Within r2SCAN meta-GGA, 8H-SiC in P63mc is found to have an atomic volume of 10.3 A^3/atom. In experiments on it, the volume is 10.34 Å³/atom (8-layer polytype, diffraction).
Li2TaNbSe6 in R3 was studied in DFT (PBE), where its atomic volume equals 22.3 A^3/atom.